PBEsol+U gives Zr2CaBaO6 in Fm-3m a modulus of rigidity (Hill average) of 93.55 GPa, an E_VRH of 236.0 GPa, a second-order elastic constant C11 of 336.9 GPa, a second-order elastic constant C12 of 78.83 GPa and a second-order elastic constant C44 of 75.27 GPa.
SevenNet-0 (machine-learned potential) predicts that Ba3O2Se in P-3m1 has a modulus of rigidity (Hill average) of 22.88 GPa, an E_VRH of 60.22 GPa, a second-order elastic constant C11 of 79.33 GPa, a second-order elastic constant C12 of 44.71 GPa, a second-order elastic constant C13 of 39.09 GPa and a second-order elastic constant C33 of 87.14 GPa.
PET-OMAD-S (machine-learned potential) gives Zn2Cd3S3Se2 in Cm a modulus of rigidity (Hill average) of 21.05 GPa, an E_VRH of 56.60 GPa, a VRH Poisson's ratio of 0.344, a polycrystalline longitudinal sound velocity of 4.179 km s⁻¹, a transverse wave speed cT in a polycrystalline solid of 2.035 km s⁻¹ and a θD from elastic constants of 237.3 K.
r2SCAN gives TaNbN2 in Imm2 a modulus of rigidity (Hill average) of 257.2 GPa, an E_VRH of 617.6 GPa, a VRH Poisson's ratio of 0.201, a polycrystalline longitudinal sound velocity of 7.703 km s⁻¹, a transverse wave speed cT in a polycrystalline solid of 4.713 km s⁻¹ and a θD from elastic constants of 700.4 K.
PBEsol gives Ge3CO8 in C2 a modulus of rigidity (Hill average) of 32.74 GPa and an E_VRH of 75.31 GPa.
LDA gives wurtzite GaP in P63mc a modulus of rigidity (Hill average) of 55.78 GPa, an E_VRH of 138.6 GPa, a second-order elastic constant C11 of 171.3 GPa, a second-order elastic constant C12 of 56.63 GPa and a second-order elastic constant C13 of 37.78 GPa. When GaP (F-43m) is measured, the Young's modulus is 140 GPa. When GaP (zincblende, F-43m) is measured, the shear modulus is 58 GPa (isotropic polycrystal average).
PBEsol gives Hg6SSe5 in R3 (same cell size and shape as Cd6SSe5) a modulus of rigidity (Hill average) of 12.91 GPa, an E_VRH of 36.00 GPa, a second-order elastic constant C11 of 74.86 GPa, a second-order elastic constant C12 of 51.46 GPa, a second-order elastic constant C13 of 42.83 GPa and a second-order elastic constant C33 of 86.57 GPa.
PBE+D3(BJ) gives As2SeTe2 in R-3m a modulus of rigidity (Hill average) of 29.52 GPa, an E_VRH of 72.44 GPa, an energy per atom referenced to the C2/m structure of -75.30 meV/atom and a VRH Poisson's ratio of 0.227.
PET-MAD-S 1.6 (machine-learned potential) gives AlIn2PAs2 in I-4m2 a modulus of rigidity (Hill average) of 31.09 GPa, an E_VRH of 80.24 GPa, a second-order elastic constant C11 of 111.7 GPa, a second-order elastic constant C12 of 29.08 GPa, a second-order elastic constant C13 of 50.70 GPa and a second-order elastic constant C33 of 90.50 GPa.
LDA gives ZnHgSe2 in P6_3mc a modulus of rigidity (Hill average) of 20.45 GPa, an E_VRH of 55.27 GPa, a second-order elastic constant C11 of 86.24 GPa, a second-order elastic constant C12 of 49.53 GPa, a second-order elastic constant C13 of 44.34 GPa and a second-order elastic constant C33 of 110.9 GPa.
PET-OMat-S (machine-learned potential) gives HfSiC2 in P6_3mc a modulus of rigidity (Hill average) of 45.82 GPa, an E_VRH of 125.3 GPa, a second-order elastic constant C11 of 255.2 GPa, a second-order elastic constant C12 of 89.43 GPa, a second-order elastic constant C13 of 119.9 GPa and a second-order elastic constant C33 of 244.1 GPa.
PBEsol predicts that lutetium orthoniobate (LuNbO4) in P2/c has a modulus of rigidity (Hill average) of 67.88 GPa, an E_VRH of 179.0 GPa, a VRH Poisson's ratio of 0.319, a polycrystalline longitudinal sound velocity of 5.684 km s⁻¹ and a transverse wave speed cT in a polycrystalline solid of 2.933 km s⁻¹.
rev-vdW-DF2 predicts that MoSeTe in P-6m2 has a modulus of rigidity (Hill average) of 33.43 GPa, an E_VRH of 80.47 GPa, a second-order elastic constant C11 of 151.4 GPa, a second-order elastic constant C12 of 35.87 GPa and a second-order elastic constant C13 of 12.41 GPa.
PBE+D3(BJ) predicts that AgSrAs in P6_3/mmc has a modulus of rigidity (Hill average) of 35.43 GPa, an E_VRH of 87.36 GPa, a second-order elastic constant C11 of 131.3 GPa, a second-order elastic constant C12 of 48.70 GPa, a second-order elastic constant C13 of 24.31 GPa and a second-order elastic constant C33 of 68.19 GPa.
SevenNet-l3i5 (machine-learned potential) predicts that Ti2LaKO6 in Fm-3m has a modulus of rigidity (Hill average) of 96.60 GPa, an E_VRH of 244.0 GPa, a second-order elastic constant C11 of 306.0 GPa, a second-order elastic constant C12 of 104.1 GPa, a second-order elastic constant C44 of 93.82 GPa and a VRH Poisson's ratio of 0.263.
PET-OMat-S+D3(BJ) (machine-learned potential) predicts that BiNbBr8 in C2/m has a modulus of rigidity (Hill average) of 6.02 GPa, an E_VRH of 15.47 GPa and a VRH Poisson's ratio of 0.286.
MACE-MPA-0 (machine-learned potential) predicts that Hg2Mg2S3Se in R3m has a modulus of rigidity (Hill average) of 16.49 GPa, an E_VRH of 44.57 GPa, a second-order elastic constant C11 of 79.92 GPa, a second-order elastic constant C12 of 39.53 GPa, a second-order elastic constant C13 of 32.27 GPa and a second-order elastic constant C33 of 82.16 GPa.
SevenNet-0 (machine-learned potential) predicts that GaScN2 in R-3m (same cell size and shape as ScAlN2) has a modulus of rigidity (Hill average) of 116.2 GPa, an E_VRH of 301.1 GPa, a second-order elastic constant C11 of 406.5 GPa, a second-order elastic constant C12 of 179.5 GPa, a second-order elastic constant C13 of 150.6 GPa and a second-order elastic constant C33 of 440.3 GPa.
PET-OMat-S (machine-learned potential) predicts that InGa2As2Sb in Cm has a modulus of rigidity (Hill average) of 29.49 GPa and an E_VRH of 73.89 GPa.
PET-OMAD-S (machine-learned potential) predicts that CdHgZn2Te4 in R3m has a modulus of rigidity (Hill average) of 16.45 GPa, an E_VRH of 43.86 GPa, a second-order elastic constant C11 of 67.67 GPa, a second-order elastic constant C12 of 31.02 GPa, a second-order elastic constant C13 of 29.96 GPa and a second-order elastic constant C33 of 78.13 GPa.
GFN1-xTB (tight binding) gives In3PAs2 in I-4m2 a modulus of rigidity (Hill average) of 16.86 GPa, an E_VRH of 46.07 GPa, a second-order elastic constant C11 of 84.37 GPa, a second-order elastic constant C12 of 37.65 GPa, a second-order elastic constant C13 of 49.70 GPa and a second-order elastic constant C33 of 72.85 GPa.
PW91 gives cubic germanium(II) telluride in Fm-3m a modulus of rigidity (Hill average) of 40.69 GPa, an E_VRH of 95.97 GPa, a second-order elastic constant C11 of 148.8 GPa, a second-order elastic constant C12 of 0.36 GPa and a second-order elastic constant C44 of 26.57 GPa. Experiment gives GeTe (R3m) a shear modulus of 20 GPa (resonant ultrasound spectroscopy at room temperature) and a Young's modulus of 50.9 GPa (resonant ultrasound spectroscopy at room temperature).
AM05 gives Al4P3As in P-4m2 a modulus of rigidity (Hill average) of 44.59 GPa, an E_VRH of 112.7 GPa, a second-order elastic constant C11 of 147.7 GPa, a second-order elastic constant C12 of 32.07 GPa and a second-order elastic constant C13 of 59.20 GPa.
PBE gives cadmium(II) sulfide (CdS) in P6_3mc (same cell size and shape as CdSe) a modulus of rigidity (Hill average) of 18.00 GPa, an E_VRH of 44.25 GPa, a second-order elastic constant C11 of 53.02 GPa, a second-order elastic constant C12 of 17.16 GPa and a second-order elastic constant C13 of 12.14 GPa. In the lab, unstrained CdS (P63mc) shows a shear modulus of 15 GPa, a Young's modulus of 45 GPa and a C11 of 90.7 GPa. In the lab, unstrained CdS (hexagonal (6mm), P63mc) shows a C12 of 52.1 GPa (single crystal). In the lab, unstrained CdS (hexagonal, P63mc) shows a C13 of 46.2 GPa (single crystal).